First-principles data

compound, space group, case, experimental value, theory, result
GaAl5As6, Pmm2, -, -, DFT-PBEsol, lattice constant a 4.017 Å; lattice constant b 12.06 Å; lattice constant c 5.671 Å
niobium diselenide (NbSe2), P6_3/mmc, -, "a = 3.445 Å (powder X-ray diffraction), density 6.28 g/cm³", PBE+D3(BJ), lattice constant a 3.424 Å; lattice constant c 12.17 Å; density 6.742 g/cm³; mean distance to the nearest neighbour 2.593 Å; mean spacing of the layers 6.083 Å
CuAlSnO4, Imma, "N substitutional on O (2-fold site), 4.17% N", -, DFT-PBE, lattice constant a 5.838 Å; lattice constant b 6.316 Å; lattice constant c 8.705 Å; mean distance from the doped site to its nearest neighbour 1.892 Å; change in volume per atom -0.149 %
ordered In0.6Al0.4P0.6As0.4, R3m, -, -, DFT-PBEsol, lattice constant a 4.092 Å; lattice constant c 50.31 Å
NaScBi2Sb2, Amm2, -, -, DFT-PBE, lattice constant a 4.370 Å; lattice constant b 4.572 Å; lattice constant c 16.96 Å
lithium disilicate (Li2Si2O5), Ccc2, "Cl substitutional on O (2-fold site), 1 in 20", -, DFT (LDA), lattice constant a 5.854 Å; lattice constant b 15.05 Å; lattice constant c 4.697 Å; mean distance from the doped site to its 2 nearest neighbours 2.224 Å; change in volume per atom 4.294 %
ordered Hf0.5Zr0.5TaSi2, Pmm2, "Nb substitutional on Ta (site 1 of 2), under +2% of biaxial strain in the (001) plane ({10-10} on the underlying hexagonal axes), 25% Nb", -, DFT-PBE, lattice constant a 3.107 Å; lattice constant b 8.723 Å; lattice constant c 5.109 Å; mean distance from the doped site to its 12 nearest neighbours 2.882 Å; change in volume per atom -0.172 %
TiNbC, P3m1, -, -, DFT-PBEsol, lattice constant a 3.057 Å; lattice constant c 4.896 Å